DFT results

SrLa2Te2F4 (I4/mmm) by DD-RSH-CAM => calculated band gap E<sub>g</sub> 1.80 eV
rhombohedral NiCuGe<sub>4</sub> (R-3m, #166) by HSE06 => calculated band gap E<sub>g</sub> 0.00 eV
rhombohedral Cs<sub>3</sub>PS<sub>3</sub> (R3m, #160) by HSE06 => calculated band gap E<sub>g</sub> 3.32 eV
Ba4Si3GeO12 (P1) by HSE06 => calculated band gap E<sub>g</sub> 5.92 eV
MgBi2O6 (P42/mnm), +3% uniaxial strain along [001] by PBEsol => calculated band gap E<sub>g</sub> 0.00 eV [experiment: MgBi2O6 (P42/mnm): optical gap = 1.8 eV (at an unstated temperature, on a degenerate n-type polycrystal)]
tetragonal In<sub>2</sub>Au (P4/mmm, #123) by r2SCAN => calculated band gap E<sub>g</sub> 0.00 eV [experiment: In2Au (Fm-3m): band gap = 0 eV (a metal, no gap)]
tetragonal Ga<sub>2</sub>Co<sub>2</sub>LaB (P4/mmm, #123) by OFR2 => calculated band gap E<sub>g</sub> 0.00 eV
hexagonal AlPdTi (P6<sub>3</sub>/mmc, #194), +2% biaxial strain in the (0001) plane, other dimensions held by WC => calculated band gap E<sub>g</sub> 0.00 eV
tetragonal GaAl<sub>2</sub>BaSi (I4mm, #107) by rev-vdW-DF2 => calculated band gap E<sub>g</sub> 0.00 eV
orthorhombic Mo<sub>2</sub>WTaAs<sub>4</sub> (Amm2, #38), on the lattice of TaWMo2P4 by r2SCAN => calculated band gap E<sub>g</sub> 0.00 eV
orthorhombic Ti<sub>5</sub>Te (Cmmm, #65) by HSE06 => calculated band gap E<sub>g</sub> 0.00 eV
rhombohedral TlBiF<sub>6</sub> (R-3, #148) by HSE06 => calculated band gap E<sub>g</sub> 3.62 eV
monoclinic Al<sub>4</sub>Ga<sub>2</sub>PNAs<sub>4</sub> (Cm, #8), +1.5% shear strain between [001] and [010] by HSE06 => calculated band gap E<sub>g</sub> 1.07 eV
tetragonal ZnCo<sub>2</sub>Si<sub>2</sub> (P4/mbm, #127) by HSE06 => calculated band gap E<sub>g</sub> 0.00 eV
trigonal WNbSSe<sub>3</sub> (P3m1, #156), +1.6% biaxial strain in the (0001) plane, other dimensions held by r2SCAN+rVV10 => calculated band gap E<sub>g</sub> 0.00 eV
monoclinic ordered Mg<sub>0.5</sub>Hg<sub>0.5</sub>Se (C2/m, #12) by WC => calculated band gap E<sub>g</sub> 0.79 eV